{"compound": "LiYSTe", "space_group": "P3m1", "method": "PBEsol", "static permittivity": 12.3}
{"compound": "Ti2SrN3", "space_group": "Immm", "method": "HSE06", "remark": "without LO-TO splitting", "top optical phonon [cm-1]": 624}
{"compound": "Zn3AgKO4", "space_group": "Cm", "method": "MACE-MPA-0 (machine-learned potential)", "lowest optical phonon at the zone centre (negative if imaginary) [cm⁻¹]": 39.89}
{"compound": "CaGa2As2O7", "space_group": "R32", "method": "HSE06", "calculated smallest direct gap [eV]": 5.474}
{"compound": "normal spinel magnesium aluminate", "system": "biaxially strained by -2% in the (110) plane", "method": "r2SCAN", "volume [Å³/atom]": 9.2, "observed": "unstrained MgAl2O4 (Fd-3m): volume 9.87 Å³/atom (diffraction)"}
{"compound": "TaNb3S8", "space_group": "R3m", "method": "rVV10", "density of states within about 0.4 eV of the Fermi level [states/eV per atom]": 0.688, "shear modulus (Hill average) [GPa]": 25.94, "Young's modulus (Hill average) [GPa]": 66.72, "elastic constant C11 [GPa]": 173.2, "elastic constant C12 [GPa]": 63.38, "elastic constant C13 [GPa]": 11.09}
{"compound": "AgBa2O3", "space_group": "Immm", "method": "HSE06", "elastic Debye temperature [K]": 308.3}
{"compound": "Mo2CaO5", "space_group": "P2_1/m", "system": "biaxially strained by +1.5% in the (100) plane", "method": "LDA", "density of states within about 0.4 eV of the Fermi level [states/eV per atom]": 0.441}